Simulation summary

Li2 Rb1 Sb1 in R-3m, No. 166 | AM05 | harmonic mean of the directional hole effective masses 0.293 m₀
CdMn2TiO6 in R3 | N12-SX | magnetic moment per atom 0.80 μB/atom
BeS in Fm-3m | HSE06 (remark: doubtful: it includes the strain energy of another functional's geometry) | E − E$_{WZ}$ 597.2 meV atom⁻¹
TiHfZn4 in F-43m, on the lattice of TiNbZn4 | PBEsol | magnetic moment per atom 0.31 μB/atom
Ca2In3GaTe8 in Pm, +3.6% biaxial strain in the (010) plane, other dimensions held | r²SCAN (remark: without LO-TO splitting) | maximum zone-center phonon frequency (no LO-TO splitting) 204 1/cm
monoclinic CsRbLi$_2$Sn$_2$S$_4$ in Cm | r²SCAN | effective mass of electrons 0.37 m₀
Mg2ZrIn in C2/m | SevenNet-0 (machine-learned potential) | highest Γ-point phonon frequency of the simulation cell 227.9 1/cm
trigonal ScCuSSe in P3m1 | rSCAN | effective mass of electrons 0.93 m₀
BeTe in F-43m, +1.5% biaxial strain in the (111) plane | GFN1-xTB (tight binding) | average volume per atom 21.9 Å3/atom
AgZn2 in P-3m1 | HSE06 | average volume per atom 15.9 Å3/atom
rhombohedral TiHfN$_2$ in R$\bar{3}$m | SCAN+rVV10 | N(E) within ~0.2 eV of E$_F$ 0.382 states/eV per atom | average Fermi velocity 6.678 10⁵ m/s
layered LiNbO$_2$, -2% biaxial strain parallel to (10$\bar{1}$0) | HSE06 | calculated smallest direct gap 2.260 eV | energy difference ΔE with respect to the unstrained lattice 9.486 meV atom⁻¹ | average in-plane stress (tensile positive) -8.354 GPa
hexagonal K$_2$Cu$_2$SeTe in P$\bar{6}$m2 | PET-MAD-S 1.6 (machine-learned potential) | average volume per atom 26.5 Å3/atom
rhombohedral SnGeBi$_2$Te$_5$ in R3m, +1.6% [1$\bar{1}$00] uniaxial strain | rVV10 | average volume per atom 34.9 Å3/atom
chalcopyrite CuGaS$_2$ | r²SCAN (remark: doubtful: the result may have an error that comes from the set-up or the analysis) | average linear thermal expansion coefficient at 300 K 8.461 ppm/K [expt.: linear thermal expansion coefficient = 8 10⁻⁶/K (chalcopyrite, 295 K, X-ray diffraction)]
rock-salt SrS in Fm-3m, +0.8% uniaxial strain along [111] | HSE06 | calculated smallest direct gap 3.980 eV [expt.: unstrained SrS (NaCl structure, Fm-3m): smallest direct gap = 4.83 eV (2 K, at X)]
monoclinic CsKLi$_2$ZrSe$_4$ in P2 | TASK | harmonic mean of the directional hole effective masses 1.182 m₀
orthorhombic Co$_4$GaAl$_3$ in Pmmm | LDA (remark: doubtful: it includes the strain energy of another functional's geometry) | enthalpy of formation -0.55 eV/atom
tetragonal Ni$_5$PtCo$_2$ in I4/mmm | PBEsol | calculated energy band gap 0.00 eV
monoclinic KNa$_5$O$_2$S in Cm | PBEsol (remark: doubtful) | static ε$_r$ 7.5
rhombohedral MgSc$_2$GeO$_6$ in R$\bar{3}$ | HLE16 | effective mass of electrons 1.54 m₀
hexagonal CsPbCO$_3$F in P$\bar{6}$m2, +0.5% biaxial strain parallel to (0001) | LMBJ | calculated smallest direct gap 5.514 eV
In3Ga2P5 in I-4m2 | AK13 | effective mass of electrons 0.16 m₀
cubic Ti$_7$Ge in Pm$\bar{3}$, keeping the V$_7$Ge lattice | HSE06 | calculated energy band gap 0.00 eV